Al1 In1 Zn1 [P4/nmm] | PBEsol (remark: without LO-TO splitting) | highest zone-center phonon frequency: 269 cm⁻¹
Ag2 Hf1 Zn3 [P4/mmm] | PBEsol | lowest optical phonon at the zone centre (negative if imaginary): 77.12 cm⁻¹
Ga2 Mn1 Ru3 [P-3m1], in the unit cell of MnNi₃Ga₂ | HSE06 | theoretical band gap: 0.00 eV
Mg5 O6 Zn1 [P-6m2] | PBE0-1/3 | reflectance at 589 nm: 5.359 % | refractive index at 589 nm: 1.603 | extinction coefficient at 589 nm: 0.000 | refractive index at 193 nm: 1.833 | extinction coefficient at 193 nm: 0.166
alpha-WSnO₄, (100) plane strained biaxially by +1.5% | PBEsol | lowest optical phonon at the zone centre (negative if imaginary): 21.20 cm⁻¹
SrAu2MgSn [I-4m2], on the lattice of SrAu2ZnSn | vdW-DF2 (remark: doubtful: it relaxed to a cell whose proportions differ from the given one's by over 8%) | density of states within about 0.2 eV of the Fermi level: 0.594 states/eV per atom
Al4 In1 P4 Sb1 [R3m] | r2SCAN | hole mass (harmonic mean over directions): 0.289 m_e
ZrSc5Ru2Pt4 [I4/mmm] | r²SCAN+D3(BJ)+SOC | formation energy: -1.08 eV per atom
zirconium nitride bromide [P4/nmm] | PBEsol | volume: 19.5 Å³ per atom [experimental value: ZrNBr (Pmmn): volume 21.37 Å³/atom (diffraction)]
As1 Bi1 Mo1 [C2/m] | PBEsol | bulk modulus: 61 GPa
As2 Ba2 Sr1 [P-3m1] | RPA@r²SCAN (remark: doubtful: it includes the strain energy of another functional's geometry) | formation energy: -1.22 eV per atom
Al2 Br1 I1 S2 [Cm], +1.2% [010]/[100] shear strain | HSE06+D3 | theoretical smallest direct gap: 2.846 eV | energy relative to the unstrained cell: 0.067 meV/atom | shear stress: 0.064 GPa
Ca3Mg2Al [P4/mmm] | mBEEF | volume: 29.6 Å³ per atom
cadmium silicon diphosphide [I-42d] | r2SCAN | shear modulus (Hill average): 43.02 GPa | Young's modulus (Hill average): 110.2 GPa | elastic constant C11: 127.9 GPa | elastic constant C12: 58.93 GPa | elastic constant C13: 67.18 GPa | elastic constant C33: 110.4 GPa
Ag1 Cu1 Ir1 [P4/nmm] | OFR2 | density of states within about 0.2 eV of the Fermi level: 0.894 states/eV per atom
K2Na2ZrS3Se [Cm] | r2SCAN | mean distance from the K site to its first shell of neighbours: 3.825 Å
Ru6 Ta1 Zn3 Zr2 [Cmmm] | mBEEF (remark: doubtful: it includes the strain energy of another functional's geometry) | formation energy: -0.34 eV per atom
S4 Te1 Zn5 [I-4m2] | PBEsol (remark: doubtful) | mean electronic relative permittivity: 6.805 | mean lattice thermal conductivity at 300 K: 11.80 W/(m K) | lattice thermal conductivity across the c axis at 300 K: 13.95 W/(m K) | mean lattice thermal conductivity at 300 K with a single isotope of each element: 12.44 W/(m K) | long-wavelength refractive index (mean over directions): 2.609
Fe1 V1 [Pm-3m], (001) plane strained biaxially by -3% | PBEsol | theoretical band gap: 0.00 eV
HfZrNiSi3 [Amm2] | r2SCAN | density of states within about 0.2 eV of the Fermi level: 0.592 states/eV per atom
Ga1 N4 P1 Zn2 [I-4] | LDA | elastic Debye temperature: 662.3 K
Hg1 Mn3 S2 Se2 [R3m] | optB86b-vdW (remark: not the ground state) | density of states within about 0.2 eV of the Fermi level: 0.285 states/eV per atom | spin polarisation near the Fermi level: -73.53 % | largest spin moment on one atom: 4.338 μB
Br1 F2 Li1 [R-3m] | HSE06 | theoretical band gap: 2.46 eV
Br4 Cs1 In2 Na1 [P2/m] | LDA (VWN) | theoretical band gap: 1.77 eV